Computed values

With DFT-r2SCAN, we obtain for LiMgOF in P4/mmm, #123 a formation energy of -2.76 eV/atom.
With DFT-r2SCAN, we obtain for the (010) surface of Fe4GaAl3 in Pmmm a surface energy of 1.81 J/m2.
With r2SCANh, we obtain for cubic KTaO$_{3}$ a calculated band gap of 3.43 eV. Experimentally, KTaO3 (Pm-3m) has a band gap of 3.5 eV (powder, diffuse reflectance).
With DFT-HSE06, we obtain for Mg2NiCuZn2 in C2/m a magnetic moment of 0.00 μB/atom.
With DFT-HSE06, we obtain for AuTaN$_{2}$ in R$\bar{3}$m, #166 a calculated least direct gap of 1.00 eV and a calculated band gap with spin-orbit coupling of 0.66 eV.
Calculations on Be$_{4}$ZrN$_{4}$ in C2/c, #15 with a search for surface states (r2SCAN) yield a calculated part of the gap that surface states fill of 0.00 eV, a calculated reach of filled surface states into the gap of 0.00 eV and a calculated reach of empty surface states into the gap of 0.00 eV.
With DFT-r2SCAN, we obtain for K3Na3LiAl3Ge2O12 in P1 a shear modulus of 30 GPa and a Young's modulus of 77 GPa.
Calculations on Ag$_{3}$Cd$_{2}$ScSn$_{12}$Te$_{18}$ in P2/m, #10 with DFT-r2SCAN yield a density of 6.58 g/cm³, an energy above competing phases of 39 meV/atom and a states at Fermi level of 0.37 per eV per atom.
Calculations on the (0001) surface of MgNbO3 in R3c with DFT-r2SCAN yield a surface energy of 1.15 J/m2.
With DFT-r2SCAN, we obtain for MnCo$_{6}$Al$_{5}$ in Cmmm, #65 a volume of 11.4 Å³/atom.
With DFT-HSE06, we obtain for ScAlO$_{3}$ perovskite a static dielectric constant of 18.2.
Calculations on Mg9NiAg6 in Pm-3m with DFT-r2SCAN yield a bulk modulus of 67 GPa.